- Zn4CdS5 in R3m, rhombohedral, (11-20) slab, 3.8 Å thick film: GGA-PBEsol specific surface energy 0.37 J/m2
- AlGa3In2As6 in P3m1, trigonal, Ge_{Al} center, 1 out of 4: GGA-PBE energy of substitution 1.26 eV
- Sn2CuO3 in P4/nmm: MACE-MPA-0 (machine-learned potential) (remark: doubtful: it includes the strain energy of another functional's geometry) E_form -1.14 eV per atom
- 2H-CuGaO2 in P63/mmc, N substituting for O, 1 in 16: HSE calculated width of the largest electronic gap close to EF 1.502 eV, calculated gap between the highest occupied and lowest unoccupied levels 0.000 eV, M_tot per cell 1 μB, largest atomic spin magnetic moment 0.305 μB [observed: undoped CuGaO2 (delafossite): optical gap = 3.6 eV (direct absorption edge)]
- GaSe in P-6m2, sheet, 4 layers: PBE+D3(BJ) electron affinity 4.08 eV [observed: GaSe (phase not stated): electron affinity = 3.35 eV]
- NbTaP2 in Pc, monoclinic, (010) slab, 9.4 Å thick film: optB88-vdW E_vac − EF 3.91 eV
- InScYN3 in I4mm, tetragonal, (110) slab, 9.4 Å thick film: GGA-PBEsol average nearest-neighbor distance 2.233 Å, film thickness (nucleus to nucleus) 7.144 Å, shortest interatomic distance 2.140 Å
- BN in P-6m2, sheet, 4 layers: HSE06@PBE (remark: doubtful) electron affinity 1.00 eV [observed: BN (cubic, F-43m): electron affinity = -0.3 eV]
- ZnGeN2 in R3m, rhombohedral, (11-20) slab, 8.1 Å thick film: vdW-DF2 (remark: doubtful: it includes the strain energy of another functional's geometry) specific surface energy 1.18 J/m2
- Au, (111) film, about 12 Å thick, with Pt for the outermost Au: GGA-PBEsol (remark: doubtful) density of states within about 0.2 eV of the Fermi energy 0.559 states/eV per atom
- NaBr in R-3m, rhombohedral, V_{Na}^{×} center, +1.5% biaxial strain in the (111) plane, 32-atom supercell: GGA-PBE average outward breathing displacement of the defect's nearest neighbours 0.117 Å, largest displacement of a host atom 0.118 Å
- α-PtO2 in P-3m1, trigonal, 2D sheet, 4-layer: GLLB-SC calculated band-gap energy 2.52 eV [observed: PtO2 (P-3m1): band gap = 1.3 eV (film, optical)]
- Sb2SeTe2 in Pm, (010) surface, 10.5 Å film: GGA-PBE specific surface energy 0.33 J/m2
- TiSiO4 in C2/m, monoclinic, (100) slab, 13.3 Å thick film: GGA-PBE E_vac − E_VBM 5.80 eV
- ZrHf4C5 in C2/m, monoclinic, (110) slab, 12.3 Å thick film: GGA-PBE density of states within about 0.2 eV of the Fermi energy 0.188 states/eV per atom
- Cu2SrSb2 in Cmme, orthorhombic, Mn_{Cu} center (4-fold site), 1 out of 12: GGA-PBEsol density of states within about 0.4 eV of the Fermi energy 0.265 states/eV per atom, spin polarization near the Fermi level 9.77 %, M_tot per cell 3.632 μB, largest atomic spin magnetic moment 3.436 μB
- matlockite-type BiOBr, 2D sheet, layer count 1: optB86b-vdW electron affinity 4.94 eV
- Ni2PdFe in I4/mmm, tetragonal, (100) slab, 5.4 Å thick film: GGA-PBEsol average nearest-neighbor distance 2.495 Å, film thickness (nucleus to nucleus) 3.748 Å, shortest interatomic distance 2.462 Å
- rock-salt KCl in Fm-3m: WC calculated band-gap energy 5.23 eV [observed: band gap = 8.4 eV (direct)]
- Al2TeSe in P6_3mc, hexagonal, As_{Se} center, 1 out of 8: r²SCAN (remark: doubtful: the moment doesn't fit the electron count, so bands are partly filled on this k-mesh) calculated width of the largest electronic gap close to EF 0.734 eV, calculated gap between the highest occupied and lowest unoccupied levels 0.000 eV
- GaLiGe in P6_3mc, hexagonal, (11-20) slab, 4.2 Å thick film: GGA-PBEsol average nearest-neighbor distance 2.535 Å, film thickness (nucleus to nucleus) 2.524 Å, shortest interatomic distance 2.474 Å
- Au2Pd in I4/mmm, tetragonal, (001) slab, 11.8 Å thick film: GGA-PBE E_vac − EF 5.16 eV
- half-Heusler ZnLiN, (110) slab, 7.0 Å thick film: HSE06@PBE E_vac − E_VBM 3.80 eV
- Sn2GeSi in R3m, rhombohedral: PET-MAD-S 1.6 (machine-learned potential) elastic stiffness c44 23.93 GPa, νH 0.285, Vickers hardness predicted by an empirical model 4.078 GPa